According to PBE, the matlockite-type SrFCl(100) surface (8.3 Å thick film) has an IP of 6.62 eV.
According to HSE06, the monoclinic ordered Hf0.5Ti0.5O2(100) surface (C2) (9.7 Å thick film) has an IP of 8.72 eV.
According to PBE+D3(BJ), a sheet of trigonal MoSeTe (P-3m1) (number of layers: 3) (remark: doubtful) has an IP of 4.11 eV.
At the LDA level, a sheet of rhombohedral GeBi2S2Te2 (R3m) (1-layer) (remark: doubtful) shows an IP of 5.47 eV.
According to PBEsol, a sheet of GaAlTe2 (under -0.8% of biaxial strain in its plane) (remark: doubtful) has an IP of 5.45 eV.
According to HSE06, a Ge(Ga) center in a sheet of GaS (on 1 of 18 sublattice sites) has an IP of 4.25 eV.
According to LDA+SOC, a sheet of orthorhombic GeS (Pnma) (1 layer) has an IP of 5.16 eV. When GeS (orthorhombic layered, Pnma) is measured, the ionisation energy is 5.74 eV (XPS).
At the LDA level, the (111) facet of cubic diamond (C) (18.5 Å slab, dangling bonds saturated with H) shows an IP of 3.67 eV.
According to PBE, the trigonal Al3Sb2As(11-20) surface (P3m1) (8.6 Å thick film) has an IP of 4.98 eV.
At the PBEsol level, the trigonal Pb3STe2(10-10) surface (P-3m1) (11.7 Å thick film) shows an IP of 4.61 eV.
At the HSE06@PBE level, the (10-10) surface of wurtzite AlP (P63mc) (6.7 Å film) shows an IP of 6.24 eV.
According to LDA, the rhombohedral Zn2Ti3O8(0001) surface (R-3m) (14.1 Å thick film) has an IP of 6.91 eV.
At the PBEsol level, the monoclinic ordered Mg0.25Cd0.25Zn0.5S(010) surface (Cm) (5.9 Å thick film) shows an IP of 6.15 eV.
According to PBEsol+D3(BJ), a sheet of ordered AlTe0.25Se0.25S0.5 (remark: doubtful) has an IP of 5.47 eV.
At the PBE level, the trigonal GeSiCSn(11-20) surface (P3m1) (7.5 Å thick film) shows an IP of 4.54 eV.
At the PBE+D3(BJ) level, a sheet of In3GaTe4 (Pm) (2 layers) (remark: doubtful) shows an IP of 5.04 eV.